Calculated properties

When AgInSe2 (chalcopyrite, I-42d) is measured, the density is 5.81 g/cm³ (X-ray). Within DFT-PBEsol, CuAu-ordered silver indium selenide is found to have a length of lattice vector a of 4.207 angstrom, a cell length c of 6.150 angstrom, a mass density of 5.806 g/cc, an average nearest-neighbor distance of 2.601 angstrom, a d_min(Se–first shell) of 2.597 angstrom and a largest Se–ligand distance in the first coordination shell of 2.615 angstrom.

NbO4V (P-42_1m, no. 113) was studied in LAK, where its theoretical electronic band gap equals 0.46 eV.

Within DFT-PBEsol, VNiCu (Imm2) is found to have a largest Ni–ligand distance in the first coordination shell of 2.530 angstrom.

Fe2Pt3 (R-3m, no. 166) (ferromagnetic configuration) was studied in rev-vdW-DF2, where its density of electronic states g(E) within roughly 0.4 eV on either side of the Fermi level equals 1.079 states/eV per atom, its spin polarization P close to the Fermi level equals -24.21 % and its largest local spin magnetic moment μ_spin equals 2.792 μB.

calcium metavanadate (CaV2O6) (C2/m, no. 12) (ε_[001] = -1%, uniaxial) was studied in SevenNet-l3i5 (machine-learned potential), where its strain energy per atom equals 0.255 meV/atom and its tension-positive uniaxial stress equals -0.513 GPa.

Within DFT-PBE, AlIn4P5 (Imm2, no. 44) ((100)-plane biaxial strain: -2.4%) is found to have a directional harmonic mean hole mass ⟨1/mh*⟩⁻¹ of 0.185 m₀, a strain energy per atom of 12.28 meV/atom and a ⟨σ∥⟩ (tension positive) of -3.215 GPa.

Fe7La3Pt2 (R-3m, no. 166) was studied in DFT-PBE, where its length of lattice vector a equals 5.265 angstrom and its cell length c equals 25.95 angstrom.

When Pt2Si (I4/mmm) is measured, the formation enthalpy is -213 kJ/mol (298 K). Within DFT (r2SCAN), diplatinum silicide (Pt2Si) (P6_3/mmc, no. 194) is found to have an E_form of -0.44 eV per atom.

Within SevenNet-l3i5 (machine-learned potential), SiSn (P6_3mc, no. 186) is found to have a B0 of 50 GPa.

In the lab, AsCu3S4 (enargite, Pmn21) shows a band gap of 1.28 eV. Within hybrid DFT (HSE06), AsCu3S4 (P-43m, no. 215) (remark: doubtful: the step to a band edge, which was taken from another method's bands, may not hold here) is found to have a theoretical electronic band gap of 1.29 eV.

Within AM05, CrB-type calcium monosilicide (Cmcm, no. 63) (ε_[010] = -2%, uniaxial) is found to have a density of electronic states g(E) within roughly 0.2 eV on either side of the Fermi level of 0.439 states/eV per atom and an avg. Fermi velocity vF of 3.548 10⁵ m/s.

Within rev-vdW-DF2, MoTe4W (P-6m2, no. 187) (pressurized to 4.5 GPa) is found to have a volume change of -8.134 %.

In experiments on SnSe (Pnma), the smallest direct gap is 1.05 eV (orthorhombic layered Pmcn, 300 K, polarised white-light reflection/transmission). Within rev-vdW-DF2, orthorhombic tin selenide (Pnma, no. 62) is found to have a theoretical smallest valence-to-conduction band gap at the same k-point of 0.666 eV.

Within HSEsol, HfS4Ti (I-4m2, no. 119) is found to have a theoretical electronic band gap of 0.44 eV.

IrSiZr (Pnma, no. 62) was studied in optB88-vdW, where its E_form equals -1.09 eV per atom.

HgS2Zn (P3m1, no. 156) was studied in MACE-MPA-0 (machine-learned potential), where its minimum optical phonon frequency ω_min at the Γ point (imaginary modes negative) equals 46.24 cm⁻¹.